Computed values

At the HSE level, gold [R3̄m, rhombohedral] shows a cell volume per atom of 18 Å^3/atom. As measured, Au (Fm-3m) has a volume of 16.88 Å³/atom (293 K, diffraction).
According to MACE-MPA-0 (machine-learned potential), Hf3ZrTi2N6 [P-6m2] (remark: without LO-TO splitting) has a maximum zone-center phonon frequency (no LO-TO splitting) of 591 cm-1.
According to WC, ordered Hg₀.₂₅Cd₀.₇₅S₀.₅Te₀.₅ [P3m1, trigonal] has a cell volume per atom of 29 Å^3/atom.
At the MACE-MPA-0 (machine-learned potential) level, Nb4Mo3Pt [Pmmm] (+4.5% biaxial strain in the (001) plane) shows an E_strain of 62.30 meV/atom and an average in-plane stress (σxx + σyy)/2 (tensile > 0) of 12.02 GPa.
At the EAM (force field) level, Ta₈Pd [I4/mmm, tetragonal] (remark: without LO-TO splitting) shows a maximum zone-center phonon frequency (no LO-TO splitting) of 155 cm-1.
At the GGA-PBEsol level, mercuric cyanamide [R3̄m, rhombohedral] shows a bulk modulus K of 89 GPa.
At the MACE-MPA-0 (machine-learned potential) level, Y₃NiZn₂Al₃ [P6̄2m, hexagonal] shows a wavenumber of the lowest-lying optical phonon at the Brillouin zone centre (negative if imaginary) of 101.7 cm-1.
At the GGA-PBEsol level, NaLiMgTe₂ [P3m1, trigonal] shows a low-frequency dielectric constant of 10.
At the r2SCAN+D3(BJ) level, MgSnBr₆ [R3̄, rhombohedral] (+1.5% biaxial strain in the (0001) plane) (remark: without LO-TO splitting) shows a maximum zone-center phonon frequency (no LO-TO splitting) of 225 cm-1.
At the GGA-PBEsol level, FeRhCoSi [F-43m] (-2% uniaxial strain along [001]) shows a wavenumber of the lowest-lying optical phonon at the Brillouin zone centre (negative if imaginary) of 116.4 cm-1.
At the HISS level, Cu₃Sn [P6₃/mmc, hexagonal] shows a cell volume per atom of 14 Å^3/atom. Measurements on Cu3Sn (Cmcm) find a volume of 14.28 Å³/atom (293 K, diffraction).
At the PET-OMat-S (machine-learned potential) level, CoBiS [Pmn2₁, orthorhombic] shows a cell volume per atom of 18 Å^3/atom.
According to SOGGA, Cu5Ge [R32] has a density of states N(E) averaged over approximately EF ± 0.2 eV of 0.279 states/eV per atom.
At the GGA-PBEsol level, ordered TiPtNiIn₀.₅Al₀.₅ [P4̄m2, tetragonal] (-0.5% uniaxial strain along [001]) shows a density of states N(E) averaged over approximately EF ± 0.2 eV of 0.787 states/eV per atom, an E_strain of 0.045 meV/atom and an applied uniaxial stress (σ > 0 for tension) of -0.259 GPa.
At the optB88-vdW level, Sc₃Ru₂Rh [P3̄m1, trigonal] shows a density of states N(E) averaged over approximately EF ± 0.4 eV of 0.572 states/eV per atom.
At the r²SCAN level, SrPdAuAg [I-4m2] shows a formation energy of -0.4 eV/atom.